DFT (LDA) gives GeCoSi (F-43m) a theoretical E_g of 0.0 eV.
DFT (LDA) predicts that spinel tricobalt tetrasulfide (remark: doubtful: it includes the strain energy of another functional's geometry) has a heat of formation of -0.7 eV/atom. Experimentally, it has a formation enthalpy of -358.99 kJ/mol (298 K).
PET-MAD-S 1.6 (machine-learned potential) predicts that CsCl-type AuCd (remark: without LO-TO splitting) has a highest phonon wavenumber at q = 0 (without LO–TO splitting) of 113 cm-1.
DFT (LDA) gives tetragonal Hf3ZrS8 (I-42m) an average electron effective mass of 0.21 m_e.
DFT-PBEsol gives rhombohedral BaHgO2 (R-3m) a G_VRH of 12.09 GPa, a Young's modulus (Voigt–Reuss–Hill average) of 33.68 GPa, an elastic constant C11 of 64.36 GPa, an elastic constant C12 of 31.46 GPa and an elastic constant C13 of 45.01 GPa.
DFT-PBEsol gives rhombohedral HgMg4S5 (R3m) an average electron effective mass of 0.21 m_e.
MS2 predicts that trigonal Ge2Cr2O5 (P-3m1) has a N(E) within ~0.2 eV of E_F of 0.362 states/eV per atom, a spin polarisation of the electronic states near the Fermi level of 56.55 % and a maximum local spin moment of 2.276 μB.
DFT (r2SCAN) gives monoclinic ZrTi6N7 (C2/m) ((001) plane strained biaxially by +1.6%) a theoretical E_g of 0.0 eV.
DFT-PBEsol predicts that hexagonal Ti6GaPb (P-6m2) (under 8 GPa) (remark: doubtful) has a N(E) within ~0.2 eV of E_F of 0.794 states/eV per atom.
Stillinger-Weber (force field) gives trigonal Cd6S3Se2Te (P3m1) an elastic constant C44 of 30.18 GPa, a ν_H of 0.255, a longitudinal wave speed c_L in a polycrystal of 4.260 km s⁻¹, a transverse acoustic velocity v_T in polycrystalline form of 2.444 km s⁻¹ and a Debye temperature Θ_D from the average sound velocity of 268.9 K.
r2SCAN+SOC gives Li2Sr6SbAsO12 (R-3) (-0.8% biaxial strain in the (11-20) plane) an average electron effective mass of 0.46 m_e.
DFT-PBE gives tetragonal HoSmCo4P4 (P4/mmm) a lattice constant a of 3.851 Å and a c lattice constant of 9.464 Å.
LAK gives moschelite (mercurous iodide) (uniaxially strained by -0.75% along [100]) (remark: doubtful) a direction-averaged hole mass m_h (harmonic mean) of 0.603 m_e.
DFT-PBEsol gives trigonal InAlPAs (P3m1) ((0001)-plane biaxial strain: +1%, cell clamped out of plane) an average nearest-neighbor distance ⟨d_NN⟩ of 2.449 Å, a shortest bond length from In to its first coordination sphere of 2.540 Å and a d_max from In to its first coordination shell of 2.646 Å.
DFT-PBEsol gives monoclinic K2La2SiC3O12 (Pm) ((001) plane strained biaxially by +1.5%) an average electron effective mass of 0.99 m_e.
RPBE gives orthorhombic IrRh (Pmmm) a N(E) within ~0.4 eV of E_F of 1.240 states/eV per atom.
DFT (LDA) predicts that trigonal HgMgS2 (P3m1) has a bulk modulus B_0 of 68 GPa.
DFT-PBE predicts that monoclinic Si2CGe (Cm) ((010) plane strained biaxially by -3.6%) has a lattice constant a of 11.10 Å, a cell length b of 3.534 Å, a c lattice constant of 6.024 Å, a ρ_calc of 4.013 g/cc, an average nearest-neighbor distance ⟨d_NN⟩ of 2.005 Å and a shortest bond length from C to its first coordination sphere of 1.879 Å.
DFT-PBEsol predicts that a sheet of HfTiS2Se2 has an electron affinity χ of 5.5 eV.
DFT-PBEsol predicts that cubic MnFeCoSn (F-43m) has a N(E) within ~0.2 eV of E_F of 0.804 states/eV per atom, a mean carrier speed at the Fermi energy of 1.631 10⁵ m/s, a spin polarisation of the electronic states near the Fermi level of 70.47 % and a maximum local spin moment of 2.731 μB.
DFT (LDA) predicts that rhombohedral Cs2CdSe2O6 (R-3m) ((10-10) plane strained biaxially by -1.5%) has a volume per atom of 17 Å^3/atom. In experiments on unstrained Cs2CdSe2O6 (R-3m), the volume is 18.52 Å³/atom (298 K, diffraction).
MACE-MPA-0 (machine-learned potential) predicts that rhombohedral Zn5SeTe4 (R3m) has a G_VRH of 20.91 GPa, a Young's modulus (Voigt–Reuss–Hill average) of 54.61 GPa, an elastic constant C11 of 80.61 GPa, an elastic constant C12 of 33.58 GPa, an elastic constant C13 of 26.71 GPa and an elastic constant C33 of 86.07 GPa.
PET-OMat-S (machine-learned potential) gives rhombohedral Hf2Zr2CN3 (R3m) (uniaxial strain ∥ [0001]: +3%, transverse dimensions constant) a strain-induced change in total energy of 13.16 meV/atom and a σ (uniaxial, tension positive) of 11.47 GPa.
DFT (r2SCAN) gives orthorhombic AlCu (Pmmn) ((010) plane strained biaxially by +2.4%) a lowest optical phonon frequency at Γ (imaginary shown as negative) of 119.6 cm-1.
DFT (LDA) gives cubic SiGa (Fm-3m) a ρ_calc of 4.850 g/cc, an average nearest-neighbor distance ⟨d_NN⟩ of 2.558 Å, a lattice constant a of 5.117 Å and a shortest interatomic distance involving Ga of 2.558 Å.
MACE-MPA-0 (machine-learned potential) gives monoclinic GeTi2O6 (C2) (remark: without LO-TO splitting) a highest phonon wavenumber at q = 0 (without LO–TO splitting) of 882 cm-1.
DFT-PBE predicts that monoclinic V2O5 (vanadium(V) oxide) (C2/m) (keeping the Ta2O5 lattice) (remark: without LO-TO splitting) has a highest phonon wavenumber at q = 0 (without LO–TO splitting) of 937 cm-1. Experimentally, unstrained V2O5 (Pmmn) has a highest zone-centre phonon of 992 cm⁻¹ (Raman spectroscopy).
DFT-PBE predicts that MoRe3S4Te4 (R3m) (-3% biaxial strain in the (0001) plane) has an out-of-plane strain normal to (0001) of 2.582 %.
SevenNet-0 (machine-learned potential) predicts that tetragonal SnTi3Te8 (P-4) (remark: doubtful: it relaxed to a cell whose proportions differ from the given one's by over 8%) has a volume per atom of 29 Å^3/atom.
DFT-PBE gives cubic Mn (manganese) (Im-3m) (remark: not the ground state) a volume per atom of 11 Å^3/atom. When Mn (I-43m) is measured, the volume is 12.21 Å³/atom (298 K, diffraction).
DFT-PBE predicts that rhombohedral Zr2PtNiSn2 (R3m) (uniaxial strain ∥ [1-100]: +3%, transverse dimensions constant) has a direction-averaged hole mass m_h (harmonic mean) of 0.536 m_e, a strain-induced change in total energy of 11.51 meV/atom and a σ (uniaxial, tension positive) of 5.836 GPa.
rigid-ion Morse (force field) gives monoclinic GeSi2O6 (C2) ((001) plane strained biaxially by -1.2%) a strain-induced change in total energy of 0.925 meV/atom and an average in-plane stress (tensile positive) of -0.919 GPa.